crystal, symmetry, system, theory, remark, result, experiment
tetradymite-type Bi2Te2Se, -, "iodine at the tellurium position (ITe), on 1 of 14 sublattice sites", r²SCAN+D3(BJ), -, lattice constant a 4.355 Å; lattice constant c 30.48 Å; mean distance from the doped site to its 3 nearest neighbours 3.248 Å; change in volume per atom 1.238 %, -
Cs2KRhF6, Fm-3m, "neutral cesium antisite on the potassium site (CsK), calculated in a cell of 40 atoms", GGA-PBEsol, -, calculated widest gap near the Fermi level 1.936 eV; calculated gap between filled and empty levels 1.936 eV, -
bismuth orthosilicate, I-43d, -, r²SCAN+D3(BJ), -, energy of formation -2.21 eV per atom, -
Mg2NbIn, P4/mmm, "neutral indium vacancy (VIn), calculated in a cell of 32 atoms", r²SCAN, -, mean outward shift of the defect site's first shell of neighbours -0.020 Å; largest shift of a host atom 0.100 Å, -
CaYRh2, P4/mmm, "(110) surface, 9.5 Å film", HSE03, doubtful: it includes the strain energy of another functional's geometry, surface energy 1.22 J/m², -
HfGe3Si2N8, R3m, "neutral germanium vacancy (VGe), 28-atom supercell, referenced to the pure elements", PET-OMat-S (machine-learned potential), -, defect formation energy 3.50 eV, -
Ca2CdO3, -, "thin (001)-oriented layer, around 10 Å thick, {110} surface in the parent cubic setting, substitutional Sr on the outermost Ca sites", HSE06, -, calculated smallest direct gap 2.223 eV, -
RaCd2P2, I4/mmm, -, GGA-PBEsol, without LO-TO splitting, top optical phonon 260 cm⁻¹, -
La5GaSe4, I4/m, "bromine at the selenium position (BrSe), on 1 of 12 sublattice sites", r²SCAN+SOC, -, density of states within about 0.4 eV of the Fermi level 0.483 states/eV per atom, -
IrB, -, "(11-20) film, about 14 Å thick, with Ni for the outermost Ir", GGA-PBEsol, -, density of states within about 0.2 eV of the Fermi level 0.338 states/eV per atom, -
zinc-blende mercury(II) selenide, -, "nickel at the mercury position (NiHg), on 1 of 16 sublattice sites", HSE06, "doubtful: a hybrid seldom loses a moment, so this one has probably kept a false state from its start", net spin moment of the cell 0.000 μB; largest spin moment on one atom 0.000 μB, -
CaNiIn2, -, "thin (001)-oriented layer, t ≈ 8 Å, outermost In atoms replaced with Al", GGA-PBEsol, -, work function 4.00 eV, -
YScCSe (11-20) surface, R3m, film thickness 3.6 Å, GGA-PBEsol, -, ionization potential 3.70 eV, -
BeZnI4, C2, "S substituting for I, 1 in 24", rVV10, doubtful: it relaxed to a cell whose proportions differ from the given one's by over 8%, substitution energy 1.34 eV, -
La5FeAg2, Pbam, -, r²SCAN, doubtful: it includes the strain energy of another functional's geometry, energy of formation -0.04 eV per atom, -
wolframite-type scandium orthoniobate, P2/c, "vanadium at the scandium position, on 1 of 4 sublattice sites", r²SCAN, -, net spin moment of the cell 2 μB; largest spin moment on one atom 1.613 μB, -
Y3ZrRh4, P4/mmm, "strontium at the yttrium position (SrY) (14-fold site), on 1 of 12 sublattice sites", r²SCAN, -, substitution energy 1.47 eV, -
TiFe6Sn6, P6/mmm, "antimony at the tin position (SbSn) (site 1 of 3), on 1 of 18 sublattice sites", r²SCAN+rVV10, not the ground state, density of states within about 0.4 eV of the Fermi level 0.443 states/eV per atom; spin polarisation near the Fermi level -25.85 %; net spin moment of the cell 46.29 μB; largest spin moment on one atom 2.673 μB, -
tellurium(IV) iodide, P-1, "sulfur at the iodine position (SI) (1-fold site), on 1 of 24 sublattice sites", rVV10, -, substitution energy 1.48 eV, -
Ti3In, Pm-3m, "(111) surface, 9.5 Å film", r²SCAN, -, mean distance to the nearest neighbour 2.819 Å; distance between the film's outermost nuclei 7.563 Å; shortest distance between two atoms 2.785 Å, -
VAu3, P6_3/mmc, -, MACE-MPA-0 (machine-learned potential), not the ground state, energy of formation 0.05 eV per atom, -
Fr2HgF2Cl2 (100) surface, I4/mmm, film thickness 7.4 Å, HSE06, -, calculated smallest direct gap 3.976 eV, -
Y3Fe2B2N3 (100) surface, I4/mmm, film thickness 3.4 Å, HSE06, -, calculated band gap 0.00 eV, -
Hf2Zr2MoC5, R3m, "neutral carbon vacancy (VC) (site 4 of 5), calculated in a cell of 30 atoms", GGA-PBEsol, -, density of states within about 0.4 eV of the Fermi level 0.249 states/eV per atom, -
ZnGa5O8, I-4m2, "neutral H interstitial, 28-atom cell", LDA, -, density of states within about 0.4 eV of the Fermi level 0.049 states/eV per atom, -
hcp elemental barium, -, -, MACE-MPA-0 (machine-learned potential), -, volume 63.2 Å³ per atom, "Ba (Im-3m): volume = 63.44 Å³/atom (300 K, diffraction)"
Zr3TiAu4In8, I4/mmm, -, r²SCAN, -, volume 20.3 Å³ per atom, -
Mn3Ga, P6_3/mmc, -, r²SCAN, not the ground state, density of states within about 0.2 eV of the Fermi level 0.895 states/eV per atom; spin polarisation near the Fermi level -22.64 %; largest spin moment on one atom 2.115 μB, "Mn3Ga (I4/mmm): ordered moment = 3 μB (powder, for Mn, neutron diffraction)"
Fe2Pt2PdNi2, C2/m, -, MACE-MPA-0 (machine-learned potential), -, bulk modulus 194 GPa, -
InCdBr3, Pnma, "selenium at the bromine position (SeBr) (2-fold site), on 1 of 24 sublattice sites", HSE06, -, substitution energy 1.39 eV, -
CoNi (001) surface, C2/m, film thickness 3.8 Å, PBEsol+SOC, -, work function 5.04 eV, -
CuAu2Te4 (001) surface, C2/m, film thickness 12.1 Å, GGA-PBEsol, -, surface energy 0.24 J/m², -